Simulation summary

[DFT (LDA)] CsCl-type TiOs: volume per atom = 14 A^3/atom [experimental value: volume = 14.61 Å³/atom (diffraction)]
[DFT (LDA)] RbTlO2 (space group R-3m): volume per atom = 16 A^3/atom
[SevenNet-l3i5 (machine-learned potential)] ordered Mg₀.₅Hg₀.₅S (space group No. 115): volume per atom = 25 A^3/atom
[rev-vdW-DF2] CdPbS₂ (cadmium lead sulfide) (space group No. 115): volume per atom = 31 A^3/atom
[PET-MAD-S 1.6 (machine-learned potential)] B2AsN (space group P-4m2): volume per atom = 10 A^3/atom
[PET-OMat-S (machine-learned potential)] antiperovskite ZnCNi₃: volume per atom = 11 A^3/atom
[DFT (PBEsol)] InGaBP3 (space group Imm2): volume per atom = 18 A^3/atom
[DFT (PBEsol)] Ti₃SiRu₄ (space group No. 229): volume per atom = 14 A^3/atom
[AM05] KZnSb (space group P-6m2): volume per atom = 31 A^3/atom [experimental value: KZnSb (P63/mmc): volume = 31.24 Å³/atom (diffraction)]
[DFT (LDA)] Sc3BSn (space group Pm-3m): volume per atom = 19 A^3/atom [experimental value: volume = 19.10 Å³/atom (diffraction)]
[DFT (PBEsol)] ordered Mo₀.₅W₀.₅Al₃ (space group No. 123): volume per atom = 15 A^3/atom
[DFT (PBE)] BaAg2S2 (space group I4/mmm): volume per atom = 23 A^3/atom [experimental value: BaAg2S2 (P-3m1): volume = 23.97 Å³/atom (diffraction)]
[DFT (LDA)] ordered In₀.₅Al₀.₅N (space group No. 160): volume per atom = 13 A^3/atom
[DFT (PBEsol)] ZnSiN₂ (space group No. 160), -3% isotropic strain within the (0001) plane: volume per atom = 10 A^3/atom
[DFT (LDA)] PtAl₃ intermetallic (space group No. 187): volume per atom = 15 A^3/atom
[PET-OMAD-S (machine-learned potential)] L12 Ni₃Sn (space group No. 221): volume per atom = 12 A^3/atom [experimental value: volume = 13.03 Å³/atom (diffraction)]
[rev-vdW-DF2] ordered Sc₀.₅In₀.₅N (space group No. 122): volume per atom = 15 A^3/atom
[PET-OMAD-S+D3(BJ) (machine-learned potential)] LiZnN (space group F-43m), +1.5% biaxial strain in the (111) plane: volume per atom = 9 A^3/atom [experimental value: unstrained LiZnN (F-43m): volume = 9.67 Å³/atom (diffraction)]
[DFT (LDA)] NaMgAs (sodium magnesium arsenide) (space group No. 129), +2% isotropic strain within the (001) plane: volume per atom = 22 A^3/atom [experimental value: unstrained NaMgAs (P4/nmm): volume = 23.26 Å³/atom (diffraction)]
[PET-MAD-S 1.6 (machine-learned potential)] PdAgSnSb (space group P3m1): volume per atom = 22 A^3/atom
[DFT (r2SCAN)] TiNb intermetallic (space group No. 221): volume per atom = 17 A^3/atom
[DFT (LDA)] 2H-YCuO2 (space group P63/mmc): volume per atom = 15 A^3/atom
[PBE+D3] cubic CaF₂, +0.5% [001] uniaxial strain: volume per atom = 14 A^3/atom [experimental value: unstrained CaF2 (Fm-3m): volume = 13.59 Å³/atom (298 K, diffraction)]
[DFT (r2SCAN)] ordered In₀.₅Al₀.₅P (space group No. 166): volume per atom = 18 A^3/atom